First-principles data

- copper monosulfide (CuS) in Pmmn: r²SCAN+D3(BJ) mass per unit volume 4.711 g/cm³, mean nearest-neighbor separation 2.280 Å, lattice constant a 3.742 Å, unit-cell parameter b 3.746 Å, c-axis length 4.809 Å, mean distance d_avg of the 4 nearest atoms from the S site 2.280 Å [measured: CuS (P63/mmc): density 4.6 g/cm³ (288 to 298 K)]
- MgAgAs-type ScAuSn, under 4 GPa: MACE-MPA-0 (machine-learned potential) mean atomic volume 22 Å^3/atom [measured: ScAuSn (F-43m) at ambient pressure: volume 22.04 Å³/atom (diffraction)]
- Hg2GeSiAs4 in I-4, -2% uniaxial strain along [001]: HSE06 calculated band-gap energy 0.0 eV
- Mg2AuIn in Fm-3m: r²SCAN-L mean atomic volume 20 Å^3/atom
- LuGaB2O6 in R-3: PBEsol bulk modulus K 177 GPa
- Ga4BSb5 in Imm2: PBEsol (remark: doubtful: the gap is so narrow that the bands may be crossed or inverted) calculated minimum direct band gap 0.032 eV
- Ru2AuAl3 in P4/mmm: PET-OMat-S (machine-learned potential) elastic stiffness c44 76.14 GPa, Poisson's ratio (Voigt–Reuss–Hill average) 0.278, speed of sound (longitudinal, polycrystalline) 5.518 km/s, S-wave velocity of the polycrystalline material 3.058 km/s, θD from elastic constants 417.3 K
- Ba2LaNbO6 in C2/m: rev-vdW-DF2 heat of formation -3.3 eV per atom
- SrAgI2Br in C2: HSE06 heat of formation -1.4 eV per atom
- Mg4TeS3 in Cm: HSE06 mass per unit volume 2.651 g/cm³, mean nearest-neighbor separation 2.494 Å, lattice constant a 15.17 Å, unit-cell parameter b 4.169 Å, c-axis length 7.190 Å, angle between the a and c axes of the conventional cell 117.9 degrees
- scandium tantalate (ScTaO4) in I4_1md: MN12-SX calculated minimum direct band gap 5.321 eV
- nickel(II) sulfide (NiS) in Fm-3m: PBEsol+DMFT max. long-lived d moment (PM state) 0.183 μB, maximum instantaneous local moment of a d shell 1.074 μB, m*/m_band 1.530
- CoPtNiAl3 in P4mm: PBEsol+DMFT max. long-lived d moment (PM state) 0.186 μB, maximum instantaneous local moment of a d shell 1.330 μB, m*/m_band 1.222
- Al3P2As in P-4m2: r2SCAN mass per unit volume 2.830 g/cm³, mean nearest-neighbor separation 2.392 Å, lattice constant a 3.921 Å, c-axis length 16.63 Å, mean distance d_avg of the 4 nearest atoms from the Al site 2.401 Å
- MgSe2 in R-3m, +3.6% (0001) biaxial strain: r2SCAN lowest q = 0 optical phonon frequency ν_opt (minus sign if imaginary) 83.14 cm^-1
- Ti2Co2Ag in Immm: r2SCAN (remark: doubtful) mean atomic volume 14 Å^3/atom
- rhombohedral lithium niobate in R3c: GW (G0W0@HSE06) calculated minimum direct band gap 5.645 eV [measured: smallest direct gap 4.0 eV (single crystal, 298 K, direct transition)]
- KRb2P in Fm-3m: HSE06 mean atomic volume 35 Å^3/atom
- NbMoV2C2 in P4mm: HSE06 electronic density of states near the Fermi level (within about 0.4 eV) 0.400 states/eV per atom
- La3AlS in Pm-3m: r2SCAN electronic density of states near the Fermi level (within about 0.2 eV) 0.570 states/eV per atom
- Cs2KAlCl6 in Fm-3m: PBEsol bulk modulus K 21 GPa
- Sc4PAsBiSb in P2/m: PET-OMat-S (machine-learned potential) mean atomic volume 23 Å^3/atom
- YSc2In3S6 in C2/m: mTASK harmonic average of the effective mass of holes over crystal directions 0.318 m0
- Sr8RuIr3 in Pm-3m: PET-OMat-S (machine-learned potential) mean atomic volume 32 Å^3/atom
- NbTa2C2 in R-3m, same cell size and shape as NbV2C2: PBEsol lowest q = 0 optical phonon frequency ν_opt (minus sign if imaginary) 136.6 cm^-1
- Ta2WCO2 in Amm2, same cell size and shape as Ta2WCN2: HISS+SOC electronic density of states near the Fermi level (within about 0.2 eV) 0.362 states/eV per atom
- HfTiVN3 in P3m1: HISS elastic stiffness c44 167.7 GPa, Poisson's ratio (Voigt–Reuss–Hill average) 0.393, speed of sound (longitudinal, polycrystalline) 6.279 km/s, S-wave velocity of the polycrystalline material 2.637 km/s, θD from elastic constants 411.2 K
- zinc-blende InSb in F-43m, +3% biaxial strain in the (001) plane: r2SCAN E_strain 11.02 meV atom⁻¹, ⟨σ∥⟩ (tension positive) 1.647 GPa
- Mg2Sc2MoWO8 in C2/m, ε = +1.5% along [010], all other strain components zero: HSE06 (remark: not the ground state) lowest q = 0 optical phonon frequency ν_opt (minus sign if imaginary) -209.1 cm^-1
- cadmium diarsenide (CdAs2) in I4_122, uniaxial [110] strain of -0.75%: PBEsol mean atomic volume 24 Å^3/atom
- WV2B6 in P6/mmm: PET-OMAD-S (machine-learned potential) mean atomic volume 8 Å^3/atom
- YCu2Si2 in I4/mmm: r2SCAN heat of formation -0.6 eV per atom